| formula | space group | case | theory | remark | result | experiment |
|---|---|---|---|---|---|---|
| cyclo[CH(SiCl)CHCHCHCH]_ads → Cp_ads + SiCl_ads on IrSi(011) (Si termination, b < a < c) | - | - | rev-vdW-DF2 | not checked against measurements | reaction energy for separately adsorbed reactants and products 0.40 eV | - |
| MoGe2 | Pnma | axes b < a < c | r2SCAN | - | length of lattice vector a 6.351 Å; cell parameter along the b axis 3.459 Å; length of lattice vector c 8.576 Å | a = 6.343, b = 3.451, c = 8.582 Å (diffraction, on the paper's own axes) |
| vitreous Si2N2O | - | reaction Si-N + NH3 → Si-NH2 + H-N of one molecule with one Si-N bond, lowest value found among bonds of this type | PBE0-D3(BJ) on r2SCAN+rVV10 geometries | barely checked against measurements; a learned potential made the glass; probably about 0.2 eV too low, to judge by coupled cluster on molecules | TS energy (relative to the isolated molecule and bare glass) -0.07 eV | - |
| F interstitial in amorphous In-Ga-Zn-O (In:Ga:Zn = 5:1:3) | - | site-averaged, Fermi level at the conduction band minimum (n-type limit), ½F2 reference | DD-PBE0 | a learned potential made the glass; not checked against measurements | defect formation energy, q = -1 -3.16 eV | - |
| an SnS-type monolayer of SnSe | - | at +2% strain along the zigzag axis with the other axis held, relaxed from a polar start | LDA | not checked against measurements; the polar form is unstable; another form is lower than the polar one | in-plane 2D stress along armchair (negative if compressive) 0.56 N/m; 2D stress σ along the zigzag direction (σ > 0 for tension) 1.05 N/m | - |
| 4H-SiC | - | Cr_Si, 4H polytype, charge 0, spin 1, on the quasi-cubic site of Si, about C3v symmetry, nucleus: C with 4 Si at 1.88 to 1.89 Å, 3.64 Å from the atom with the most spin, mean of 6 alike | DD-PBE0 on HSE06 geometries | - | A_iso(¹³C) 0.28 MHz; b(¹³C) (where A∥ = a + 2b) 0.46 MHz; atomic spin population (Voronoi partitioning) 0.000 electrons | - |
| gaseous Pd(CO)2 | - | name: dicarbonylpalladium | binary-encounter-Bethe (BEB) theory on Hartree-Fock orbitals with an ωB97M-V threshold | not checked against measurements; Hartree-Fock's electronic state may differ from DFT's | total electron-impact ionization cross section Q_ion(10 eV) 0.208 Å²; total electron-impact ionization cross section Q_ion(12 eV) 0.660 Å²; total electron-impact ionization cross section Q_ion(15 eV) 1.68 Å²; total electron-impact ionization cross section Q_ion(20 eV) 3.40 Å²; total electron-impact ionization cross section Q_ion(30 eV) 6.58 Å²; total electron-impact ionization cross section Q_ion(50 eV) 9.55 Å² | - |
| amorphous InGaZnO4 (cooled at 270 K/ps) | - | O atom (bonded to 2 Ga and 1 Zn; 3.21 Å from the defect) at interstitial H (charge -1; as H on metal; nearest metals Zn at 1.6 Å, Zn at 1.8 Å, In at 2.7 Å, Zn at 3.2 Å and Zn at 3.6 Å) | r2SCAN | not checked against measurements; a learned potential made the glass; the structure isn't a minimum in HSE06; usually not the lowest form at this charge; without the cell's charged background, about 0.2 eV higher per unit of positive charge; with the core hole its sign may differ | initial-state chemical shift of the O 1s binding energy from its mean in the defect-free film -0.04 eV; initial-state contribution to the O 1s binding energy shift, referenced to the same atom with no defect present -0.05 eV | - |
| α-Al2O3 | - | C_i, Δμi = 0 for all elements, relative to the elemental phases | rev-vdW-DF2 with HSE06 band edges | a lower state may be missing; not checked against measurements | defect formation energy at mid-gap 8.08 eV; stable charge state q at midgap EF 2 e | - |
| wurtzite GaN with Sr on 12.5% of the cation sites and Ti on 12.5% of the cation sites | - | stress-free, one quasi-random Ga36Sr6Ti6N48 cell, uniform polarization reversal through the layered hexagonal structure | r2SCAN+rVV10 | this method missed its lab check; real films switch at far lower fields | Ec (intrinsic, max. path slope, forward) 36.0 MV/cm; backward intrinsic coercive field (maximum-slope estimate from the switching path) 32.7 MV/cm | - |
| amorphous In-Ga oxide (In:Ga = 1:1) | - | O atom (bonded to 2 In and 1 Ga; to 1 In and 2 Ga without the defect; 3.35 Å from the defect) at an O vacancy (charge +2; the missing O was bonded to 1 In and 2 Ga; nearest metals In at 2.1 Å, Ga at 2.2 Å, Ga at 2.3 Å, Ga at 2.7 Å and Ga at 3.2 Å) | LAK on r2SCAN geometries | such values missed their lab check; a learned potential made the glass; includes a lasting rearrangement of the glass | ¹⁷O NMR quadrupolar coupling parameter C_Q 3.52 MHz | - |
| gas-phase protolysis Rh(acac)(cod) + N2H4 → Rh(NH2NH)(cod) + Hacac | - | Hacac: acetylacetone (enol), acac: acetylacetonate, cod: 1,5-cyclooctadiene | transition-state theory with Eckart tunneling on PW6B95-D3(BJ)//ωB97X-D3(BJ) | the same calculation in ωB97M-V missed its lab check on rates | log10 of the high-pressure-limit rate constant (cm³ molecule⁻¹ s⁻¹) at 100 °C -24.6; log10 of the high-pressure-limit rate constant (cm³ molecule⁻¹ s⁻¹) at 200 °C -22.6; log10 of the high-pressure-limit rate constant (cm³ molecule⁻¹ s⁻¹) at 300 °C -21.2; log10 of the high-pressure-limit rate constant (cm³ molecule⁻¹ s⁻¹) at 400 °C -20.2 | - |
| H_fcc/Ru(0001) at θ_H = 1 | - | O atom (bonded to O, and to Ru of the surface) of intact adsorbed O2, surface concentration Γ = 0.99 nm⁻² | r2SCAN on r2SCAN+rVV10 geometries | at best metastable, as a reacted form is lower; a bond of the surface opens | ground-state QTAIM charge of O -0.38 e; atoms-in-molecules (AIM) charge on O with the core vacancy present and its charge counted -0.29 e; Bader electron gain ΔN of the adsorbate in response to core ionization (overestimates the transferred charge) 0.80 | - |
| Si dangling bond (backed by two Si and one O) with added H near the interface of HfO2/SiO2 on Si(001) | - | 0.5 Å above the lower Si(001)/SiO2 interface, in the Si, interface 4 | HISS | one site in one model; shallow levels aren't counted; a lower structure may be missing | single stable charge state over the full range of EF in the Si gap 0.00 e | - |
| first transition state in the aqueous cleavage of the Si-N bond of Si(OH)3-NH2 (a cluster model of silicon nitride) by F⁻ | - | 4 further explicit waters, etchant at 1 mol/L, associative path; at this point: Si-F forms | B3LYP-D4/C-PCM | - | length of the Si–N bond to the leaving group 1.728 Å; magnitude of the imaginary frequency ν‡ 170 cm⁻¹; interatomic distance r(Si-F) for the developing bond 2.233 Å; angle of the bond being formed to the leaving-group bond 81 ° | - |
| CuAl | C2/m, monoclinic | W_Al, Al 2d site, unit cell with β = 125° | PBEsol + defect scattering theory | not checked against measurements | orientationally averaged specific residual resistivity (dilute limit) 47.1 μΩ cm per at.% | - |
| bare C54-phase TiSi2(001) | - | reaction MoCl5 → MoCl4* + Cl* at a full inhibitor layer of acetic acid (bound by AcOH → C2H3O2* + H*; 3.2 per nm²), A = 1.57 nm² per cell | rev-vdW-DF2//r2SCAN+rVV10 | not checked against measurements; an unconfirmed saddle; the slab has a lower form | transition-state energy relative to the separated reactants -1.50 eV; Ea from the adsorbed state 0.08 eV; ΔETS = ETS(with inhibitor) − ETS(without inhibitor), best site on each surface 5.30 eV | - |
| wurtzite GaN | P63mc, hexagonal | P_Ga, Δμi = 0 for all elements, relative to the elemental phases | r2SCAN with HSE06 band edges | not checked against measurements | defect formation energy at mid-gap 0.26 eV; stable charge state q at midgap EF 2 e | - |
| gaseous YO | - | name: yttrium monoxide | binary-encounter-Bethe (BEB) theory on Hartree-Fock orbitals with an ωB97M-V threshold | not checked against measurements; Hartree-Fock's electronic state may differ from DFT's | total electron-impact ionization cross section Q_ion(50 eV) 7.07 Å²; total electron-impact ionization cross section Q_ion(70 eV) 7.08 Å²; total electron-impact ionization cross section Q_ion(100 eV) 6.70 Å²; total electron-impact ionization cross section Q_ion(200 eV) 5.22 Å²; total electron-impact ionization cross section Q_ion(500 eV) 3.06 Å²; total electron-impact ionization cross section Q_ion(1000 eV) 1.86 Å² | - |
| Mo(cyclo[CCHCHCHCHCH]) adsorbed on Mo(110) | - | - | rev-vdW-DF2 | this method missed its lab check | formation energy E_f with respect to solid molybdenum and gaseous CH4 and H2 5.27 eV | - |
| gaseous AlCl2(NHtBu)⁺ | - | doublet, cation of: (tert-butylamido)dichloroaluminium | ωB97X-D3(BJ) | - | energy of zero-point vibrations 3.842 eV | - |
| Mo-doped Σ3 (111)[1-10] coherent twin grain boundary of fcc Cu | - | solute in place of Cu, solute density per area 6.02 nm⁻² | r2SCAN + Landauer transport | this method missed its lab check on pure metals' clean boundaries; the solute hardly binds there; the solute's site lies off the boundary plane; may not be converged | solute-induced increase in specific grain boundary resistance 1.32 fΩ m²; specific resistance (resistance × area) 1.34 fΩ m²; R̄ 60.0 %; Landauer G/A 0.4470 ×10¹⁵ S/m² | - |
| the aqueous cleavage of the B-N bond of B(OH)2-NHSiH3 (a cluster model of SiBN) by acid hydrolysis with H3O⁺ | - | 3 further explicit waters, etchant at 1 mol/L, associative path | ωB97M-V/SMD//B3LYP-D4 | this method missed its lab check | contribution of the gas-phase electronic energy to Δ‡G at T = 25 °C -69.6 kJ mol⁻¹; ΔΔG‡_solv (continuum model, 25 °C) 49.4 kJ mol⁻¹; zero-point correction to the Gibbs free energy barrier at 25 °C 14.0 kJ mol⁻¹; thermal enthalpy term in the activation free energy at 25 °C -2.6 kJ mol⁻¹; entropic component of the activation free energy (−TΔS, 25 °C) 57.1 kJ mol⁻¹ | - |
| hydrogenated amorphous silicon nitride (SiN:H) with 20% H (modelled as Si44N62H26) | - | reaction Si-H + H2 → Si-H + H2 of one molecule with one Si-H bond, at one 1.47 Å bond picked for a low product, with the attacked Si bonded to 1 H and 3 N, and the leaving H to 1 Si | transition-state theory on r2SCAN+rVV10 | not checked against measurements; the glass is a bond-switching model; other bonds change too; no tunnelling or back reaction | log10(A/s⁻¹) at 900 °C (ZPE term included in A) 9.5 | - |